PBE gives In_Sc[0] in YSc2In2N5 in No. 12 (30-atom cell, from the pure elements) (remark: doubtful: it includes the strain energy of another functional's geometry) a formation enthalpy of 4.70 eV.
PET-OMat-S (machine-learned potential) gives Bi_Sn in TiSnS2Se2 in No. 156 (1 in 4) (remark: doubtful: it includes the strain energy of another functional's geometry) a ΔE_sub of 1.25 eV.
PBEsol predicts that O_N in a sheet of BN (1 in 16) has a total magnetization of the cell of 1 μ_B and a highest spin moment of any atom of 0.033 μ_B.
PBEsol predicts that the (101) surface of PtSi4 in P4/nbm (5.4 Å film) (remark: doubtful) has a DOS near EF (about ±0.2 eV) of 0.366 states/eV per atom.
HSE06@PBE predicts that the (010) surface of Cd2SnO4 in Pbam (14.9 Å film) has a computed VBM–CBM gap of 1.89 eV.
Measurements on NiAl (CsCl structure (B2), Pm-3m) find a work function of 4.81 eV ((110) face, photoemission low-energy cutoff). PW91 predicts that NiAl(0 0 1) surface in No. 59 (20.4 Å film) has a vacuum work function of 3.88 eV.
LDA gives Ga_Sn (3-fold site) in Sn2Si3C2Ge3 in No. 8 (1 in 6) a ΔE_sub of -0.51 eV.
rev-vdW-DF2 gives a sheet of alpha-SnSe in Pnma (1 layer) (remark: doubtful) a cleavage energy of 0.50 J/m^2.